[PET-OMAD-S (machine-learned potential)] Cd₃CTe [Pmmm], at p = 4 GPa: volume = 20.8 Å³ per atom
[DFT-PBEsol] Ta₂Nb₃N₅ [R3̄m], at p = 5 GPa: volume = 10.4 Å³ per atom
[DFT-PBE] LiTaO₃ [Cmcm]: volume = 14.4 Å³ per atom; vs experiment: LiTaO3 (R3c): volume = 10.57 Å³/atom (293 K, diffraction)
[PBE+D3(BJ)] Mo2SSe2Te [P3m1], +0.5% biaxial strain in the (0001) plane: volume = 20.2 Å³ per atom
[DFT-PBE] Ge₅Si [I4̄m2]: volume = 23.3 Å³ per atom
[DFT-r2SCAN] TiCrP [P6̄2m], at p = 15 GPa: volume = 11.9 Å³ per atom; vs experiment: TiCrP (P-62m) at ambient pressure: volume = 12.96 Å³/atom (diffraction)
[DFT-PBE] K2MoO4 [Fd-3m]: volume = 18.2 Å³ per atom; vs experiment: K2MoO4 (C2/m): volume = 18.21 Å³/atom (diffraction)
[PBE+D3(BJ)] ZnSnO₂ [P4mm]: volume = 16.7 Å³ per atom
[SevenNet-0 (machine-learned potential)] CsRbGe₂Cl₆ [Pm], -1.6% axial strain in the [100] direction: volume = 35.6 Å³ per atom
[DFT-PBEsol] Ba₃ZrRu₂O₉ [P6₃/mmc], -3.6% biaxial strain parallel to (0001): volume = 13.0 Å³ per atom; vs experiment: unstrained Ba3ZrRu2O9 (P63/mmc): volume = 13.76 Å³/atom (diffraction)
[DFT-PBEsol] hcp Zn [P63/mmc], -1% uniaxial strain along [0001]: volume = 14.0 Å³ per atom; vs experiment: unstrained Zn (P63/mmc): volume = 15.21 Å³/atom (diffraction)
[CHGNet 0.3.0 (machine-learned potential)] La-123 (Ba₂LaCu₃O₇), +0.8% biaxial strain parallel to (001): volume = 14.3 Å³ per atom
[DFT-PBEsol] beta-MnNi: volume = 11.9 Å³ per atom; vs experiment: volume = 13.23 Å³/atom (diffraction)
[SCAN] c-HfO₂: volume = 10.7 Å³ per atom; vs experiment: volume = 11.15 Å³/atom (diffraction)
[rigid-ion Morse (force field)] Mg₂Zn₃O₅ [R3m], -3% axial strain in the [0001] direction: volume = 11.7 Å³ per atom
[DFT-PBEsol] Pb2ZrSnO6 [Cm]: volume = 14.1 Å³ per atom
[SevenNet-0 (machine-learned potential)] CaSrHf2O6 [P4/mmm]: volume = 14.0 Å³ per atom
[DFT-r2SCAN] BaZnOS [Cmcm], -2% axial strain in the [100] direction: volume = 19.4 Å³ per atom; vs experiment: unstrained BaZnOS (Cmcm): volume = 19.47 Å³/atom (240 K, diffraction)
[DFT-PBE] high-temperature clinoenstatite (MgSiO3) [C2/c], -3% biaxial strain in the (001) plane: volume = 10.7 Å³ per atom; vs experiment: unstrained MgSiO3 (Pbca): volume = 10.42 Å³/atom (diffraction)
[DFT-r2SCAN] HfTa₂Ge₆ [C222]: volume = 16.4 Å³ per atom
[GFN1-xTB (tight binding)] 3R-NbSe2 [R3m], -3% biaxial strain in the (0001) plane: volume = 16.8 Å³ per atom; vs experiment: unstrained NbSe2 (R3m): volume = 21.62 Å³/atom (diffraction)
[PBE+U] Mg₂CrBiO₆ [Cmcm]: volume = 13.7 Å³ per atom
[DFT-PBE] CuGaSi [P4̄3m]: volume = 16.3 Å³ per atom
[DFT-r2SCAN] Sr2PdO3 [Immm]: volume = 15.1 Å³ per atom; vs experiment: volume = 15.10 Å³/atom (diffraction)
[DFT-r2SCAN] RbZn₄As₃ [P4/mmm], +0.75% biaxial strain parallel to (001): volume = 22.6 Å³ per atom; vs experiment: unstrained RbZn4As3 (P4/mmm): volume = 22.52 Å³/atom (200 K, diffraction)
[PET-MAD-S 1.6+D3(BJ) (machine-learned potential)] wolframite-type ScTaO4 [P2/c], -1.5% biaxial strain in the (001) plane: volume = 11.3 Å³ per atom
[rev-vdW-DF2] w-BN [P63mc]: volume = 5.9 Å³ per atom; vs experiment: BN (F-43m): volume = 5.91 Å³/atom (diffraction)
[PET-OMAD-S (machine-learned potential)] α-PbO2-type SnO₂, at p = 8 GPa: volume = 11.4 Å³ per atom; vs experiment: SnO2 (P42/mnm) at ambient pressure: volume = 11.92 Å³/atom (diffraction)
[MACE-MPA-0 (machine-learned potential)] SrHfMn₂Ga₁₀ [Pmmm], +1.2% biaxial strain parallel to (001): volume = 18.6 Å³ per atom
[DFT-r2SCAN] GeSi₂O₆ [C222]: volume = 14.5 Å³ per atom
[DFT-PBE] TiSi [Cmmm]: volume = 14.6 Å³ per atom
[Stillinger-Weber (force field)] Hg₂STe [P3m1]: volume = 29.0 Å³ per atom